1. Ba₂SiS₄ (P2₁/m, no. 11), Al atom occupying a Si lattice site (Al_Si), 1/4 substitution: GGA-PBEsol calculated width of the largest electronic gap close to EF 2.510 eV, calculated highest occupied to lowest unoccupied eigenvalue gap 0.000 eV
2. Ga₄Se₃S (Pmc2₁, no. 26), Br atom occupying a Se lattice site (Br_Se) (site 3 of 3), 1/12 substitution: rev-vdW-DF2 calculated width of the largest electronic gap close to EF 0.631 eV, calculated highest occupied to lowest unoccupied eigenvalue gap 0.000 eV
3. In2Ga3P5 (C2), neutral P vacancy (site 2 of 3), 30-atom cell: r2SCAN meta-GGA calculated width of the largest electronic gap close to EF 0.942 eV, calculated highest occupied to lowest unoccupied eigenvalue gap 0.000 eV; vs experiment: Ga0.6In0.4P (alloy, F-43m): optical gap = 1.85 eV (continuous film 3-3.5 nm thick on GaP(111), ion-implanted and annealed, light absorption edge extrapolation)
4. ZrGe2O6 (C2/c), Sc substituting for Zr, 1 in 4: r2SCAN meta-GGA (remark: doubtful: the cell may not be fully relaxed) calculated width of the largest electronic gap close to EF 4.652 eV, calculated highest occupied to lowest unoccupied eigenvalue gap 0.000 eV
5. W4S7Te (Pm), Se substituting for S (site 7 of 7), 1 in 28: M06-2X calculated width of the largest electronic gap close to EF 3.200 eV, calculated highest occupied to lowest unoccupied eigenvalue gap 3.200 eV
6. HgCd₂STe₂ (I4̄m2, no. 119), neutral antisite Cd on the Te sublattice (Cd_Te), supercell of 30 atoms: PBEsol+D3 calculated width of the largest electronic gap close to EF 0.367 eV, calculated highest occupied to lowest unoccupied eigenvalue gap 0.200 eV
7. Al₃AgAs₂Se₂ (P4̄m2, no. 115), S atom occupying a Se lattice site (S_Se), 1/8 substitution: HSE06 hybrid DFT calculated width of the largest electronic gap close to EF 2.062 eV, calculated highest occupied to lowest unoccupied eigenvalue gap 2.062 eV
8. GaInScN₃ (Cc, no. 9): HSE06 hybrid DFT calculated width of the largest electronic gap close to EF 3.325 eV, calculated highest occupied to lowest unoccupied eigenvalue gap 3.325 eV
9. pseudobrookite Ti₂MgO₅, Zn atom occupying a Ti lattice site (Zn_Ti), 1/12 substitution: DSH (remark: doubtful) calculated width of the largest electronic gap close to EF 2.399 eV; vs experiment: undoped Ti2MgO5 (Cmcm): band gap = 3.6 eV (298 K)
10. CuThKS₃ (Cmcm, no. 63): HSE06 hybrid DFT calculated width of the largest electronic gap close to EF 2.990 eV, calculated highest occupied to lowest unoccupied eigenvalue gap 2.990 eV; vs experiment: band gap = 2.95 eV (optical measurement)
11. Hf₄CaSr₃O₁₂ (Pm, no. 6), Ta atom occupying a Hf lattice site (Ta_Hf) (site 1 of 2), 1/8 substitution: HSE06 hybrid DFT calculated width of the largest electronic gap close to EF 4.315 eV, calculated highest occupied to lowest unoccupied eigenvalue gap 0.991 eV, net spin magnetisation per cell 1 μ_B, largest atomic spin magnetic moment 0.438 μ_B
12. Y₂SrF₈ (C2, no. 5): M08-SO calculated width of the largest electronic gap close to EF 12.02 eV, calculated highest occupied to lowest unoccupied eigenvalue gap 12.02 eV
13. zinc blende AlN: HSE06 hybrid DFT calculated width of the largest electronic gap close to EF 4.555 eV, calculated highest occupied to lowest unoccupied eigenvalue gap 4.555 eV; vs experiment: band gap = 5.4 eV (zincblende, 0 K)
14. AgYCaS₃ (C2/m, no. 12), Te atom occupying a S lattice site (Te_S) (next to 4 Ag and 2 Y), 1/18 substitution: GGA-PBEsol calculated width of the largest electronic gap close to EF 0.253 eV, calculated highest occupied to lowest unoccupied eigenvalue gap 0.253 eV
15. CaRa₂SeO₆ (Fm3̄m, no. 225): HSE06 hybrid DFT calculated width of the largest electronic gap close to EF 3.856 eV, calculated highest occupied to lowest unoccupied eigenvalue gap 3.856 eV
16. Ga2TaSbO8 (Cmmm), neutral O vacancy (next to 1 Ga, 1 Sb and 1 Ta), 24-atom cell: evGW0@PBEsol calculated width of the largest electronic gap close to EF 3.271 eV, calculated highest occupied to lowest unoccupied eigenvalue gap 3.271 eV